Computed values

Experiment gives unstrained Rb2GeSe3 (C2/m) a volume of 33.99 Å³/atom (diffraction). GGA-PBEsol predicts that Rb2GeSe3 (C2/m) (-2.4% uniaxial strain along [001]) has a volume of 33.2 A^3/atom. Measurements on NiMn (Pm-3m) find a volume of 13.23 Å³/atom (diffraction). PET-OMat-S (machine-learned potential) predicts that B2 NiMn (Pm-3m) has a volume of 12.4 A^3/atom. As measured, TiO2 (P42/mnm) has a volume of 10.41 Å³/atom (diffraction). SevenNet-l3i5 (machine-learned potential) predicts that titanium(IV) oxide-B has a volume of 12.2 A^3/atom. In the lab, FeAs2 (Pnnm) shows a volume of 15.24 Å³/atom (diffraction). GGA-PBE predicts that iron diarsenide (Pnnm) has a volume of 15.4 A^3/atom. GFN1-xTB (tight binding) gives NbPt3S6Se2 (P2/m) (-1% biaxial strain in the (100) plane) a volume of 17.0 A^3/atom. MACE-MPA-0+D3(BJ) (machine-learned potential) predicts that SrZr$_3$O$_6$ (R32) (under 5 GPa pressure) has a volume of 12.9 A^3/atom. PBE+D3(BJ) gives MoSSe (P-6m2) (under 2 GPa pressure) a volume of 17.8 A^3/atom. GGA-PBEsol gives ordered In$_{0.75}$Ga$_{0.25}$N (P2/m) a volume of 11.9 A^3/atom. GFN1-xTB (tight binding) gives ordered Ge$_{0.25}$Si$_{0.75}$ (P3m1) (under 2 GPa pressure) a volume of 22.1 A^3/atom. r²SCAN gives W2C (Pbcn) a volume of 12.4 A^3/atom. vdW-DF gives Co$_2$Pd$_3$Si$_{10}$ (I4/mmm) (-0.8% isotropic strain within the (001) plane) a volume of 15.7 A^3/atom. MACE-MPA-0 (machine-learned potential) gives Fe$_2$Co$_2$PdNi$_3$ (Pmm2) (+2% isotropic strain within the (001) plane) a volume of 12.1 A^3/atom. MACE-MPA-0 (machine-learned potential) gives HfZrGe2O8 (Amm2) a volume of 10.9 A^3/atom. GGA-PBE gives B1 strontium monotelluride a volume of 37.7 A^3/atom. LAK predicts that PbSnSe$_2$ (R-3m) has a volume of 30.4 A^3/atom. GGA-PBE predicts that Ba2ZrTiO6 (P4mm) (-1.2% biaxial strain in the (001) plane) has a volume of 14.1 A^3/atom. GGA-PBE predicts that Co3NiSi4 (P21) (+3% biaxial strain in the (100) plane) has a volume of 11.5 A^3/atom. In experiments on unstrained CoSb3 (Im-3), the volume is 23.69 Å³/atom (diffraction). MACE-MPA-0 (machine-learned potential) gives cobalt triantimonide (Im-3) ([111] axis strained uniaxially by +1.5%) a volume of 23.9 A^3/atom. When LiIn (Fd-3m) is measured, the volume is 19.53 Å³/atom (diffraction). LDA predicts that LiIn (Fd-3m) has a volume of 18.8 A^3/atom. GGA-PBEsol gives CsCl-type IrAl a volume of 13.4 A^3/atom. PBE+D3(BJ) gives Re2Se3Te (P3m1) a volume of 20.4 A^3/atom. Measurements on unstrained Cs2LiYCl6 (Fm-3m) find a volume of 28.82 Å³/atom (diffraction). GGA-PBEsol predicts that CLYC (caesium lithium yttrium chloride) ([110] axis strained uniaxially by -1%) has a volume of 27.7 A^3/atom. PET-MAD-S 1.6 (machine-learned potential) gives ordered Hg$_{0.5}$Zn$_{0.5}$Se (R3m) (+2.4% isotropic strain within the (11-20) plane) a volume of 26.8 A^3/atom. PET-OMAD-S+D3(BJ) (machine-learned potential) predicts that KLaTi2O6 (P4/mmm) has a volume of 11.6 A^3/atom. GGA-PBEsol gives MgHg2ZnSe4 (P-4m2) a volume of 26.5 A^3/atom. MACE-MPA-0 (machine-learned potential) predicts that CoNiSi$_2$ (Pmn2$_1$) has a volume of 11.8 A^3/atom. GGA-PBE gives Ti$_3$VSi$_2$Ge$_2$ (Pmmm) (+1.6% isotropic strain within the (001) plane) a volume of 15.3 A^3/atom. PET-OMat-S (machine-learned potential) gives LiAgTa$_2$O$_6$ (R32) (+1.5% isotropic strain within the (0001) plane) a volume of 12.0 A^3/atom. GGA-PBE gives Ge$_3$C (P3m1) a volume of 17.8 A^3/atom. Experimentally, unstrained InGaO3 (P63/mmc) has a volume of 11.42 Å³/atom (diffraction). GGA-PBEsol gives InGaO$_3$ (R-3) (-0.8% isotropic strain within the (0001) plane) a volume of 11.1 A^3/atom. GGA-PBE gives Nb$_2$CSi (Pmmn) (under 12 GPa pressure) a volume of 13.5 A^3/atom. PBE+D2 predicts that wurtzite beryllium monosulfide has a volume of 14.3 A^3/atom.